α-quartz germanium dioxide (space group P3_221, #154), +1.5% uniaxial strain along [1-100] | rigid-ion Morse (force field) | V/N 17.0 Å³/atom; vs expt.: unstrained GeO2 (P3221): volume 13.53 Å³/atom (diffraction)
bismuth tungstate (Bi2WO6) (space group Aea2, #41) | PET-OMAD-S (machine-learned potential) | V/N 13.8 Å³/atom; vs expt.: Bi2WO6 (Pca21): volume 13.53 Å³/atom (296 K, diffraction)
AgInAsCl (space group P3m1), -2% biaxial strain in the (0001) plane | HSE06@PBE | computed band gap Eg 0.97 eV
2H-gallium arsenide | r²SCAN (remark: without LO-TO splitting) | ω_max(Γ) 271 cm^-1; vs expt.: GaAs (P63mc): highest zone-centre phonon 267 cm⁻¹ (nanostructure, Raman scattering at room temperature)